NbPd12Al3 (P4/mmm); DFT (PBEsol); ΔEf: -0.62 eV per atom
ordered Cd₀.₄Hg₀.₆Se₀.₂Te₀.₈ (C2); DFT (PBEsol); ΔEf: -0.26 eV per atom
Ga2SeS (R3m); r2SCAN+D3(BJ); ΔEf: -0.74 eV per atom
Al₃BAsP₃ (Cm); r2SCAN meta-GGA; ΔEf: -0.50 eV per atom
potassium trifluorostannate(II) (KSnF₃) (R-3); DFT (PBEsol); ΔEf: -2.51 eV per atom
TiCu₄ (Pnma); DFT (PBEsol); ΔEf: -0.10 eV per atom; vs experimental value: formation enthalpy = -27.65 kJ/mol (calorimetry)
Ca₂FeO₃Br (P4/nmm), 2D form, layer number N = 1; r2SCAN+rVV10 (remark: not the ground state); ΔEf: -2.55 eV per atom
Pd₂₀AgAu₃ (I4/mmm); HSE06 hybrid DFT (remark: doubtful: it includes the strain energy of another functional's geometry); ΔEf: -0.04 eV per atom
dreyerite (bismuth vanadium tetraoxide); HSE06 hybrid DFT; ΔEf: -1.98 eV per atom
Ag₂Cu₇Al₃ (Imm2); DFT-LDA (remark: doubtful: it includes the strain energy of another functional's geometry); ΔEf: -0.15 eV per atom
RbICl (Cmcm); PBEsol+D3(BJ) (remark: doubtful: it includes the strain energy of another functional's geometry); ΔEf: -1.43 eV per atom
CuPd6AuSn4 (P-3m1); rev-vdW-DF2 (remark: doubtful: it includes the strain energy of another functional's geometry); ΔEf: -0.21 eV per atom
ordered CuGaSe₁.₅Te₀.₅ (C2); DFT (PBEsol); ΔEf: -0.39 eV per atom
MgAgGaSe₃ (Cm); DFT (PBEsol); ΔEf: -0.65 eV per atom
CsCl₂ (I4/mmm); DFT (PBEsol); ΔEf: -1.45 eV per atom
Sr2CoPtO6 (I4/m); DFT (PBEsol); ΔEf: -1.65 eV per atom
MoRh (P4/mmm); r2SCAN meta-GGA; ΔEf: -0.19 eV per atom
PdPt₅NiSn (Pmmm); DFT (PBEsol); ΔEf: -0.20 eV per atom
In₂GaPSb₂ (I-4m2); r2SCAN meta-GGA; ΔEf: -0.24 eV per atom
NiAl2Ru2 (P4/m); PET-OMat-S (machine-learned potential); ΔEf: -0.47 eV per atom
TiP₂O₆F₂ (P-3); SevenNet-l3i5+D3(BJ) (machine-learned potential); ΔEf: -2.60 eV per atom
La₃AgAu (Cmcm); DFT-LDA (remark: doubtful: it includes the strain energy of another functional's geometry); ΔEf: -0.34 eV per atom
Tl₂CSe₂S (Cc); DFT-LDA (remark: doubtful: it includes the strain energy of another functional's geometry); ΔEf: 0.10 eV per atom
distrontium diphosphate (Sr₂P₂O₇) (C2/m); N12 (remark: doubtful: it includes the strain energy of another functional's geometry); ΔEf: -2.79 eV per atom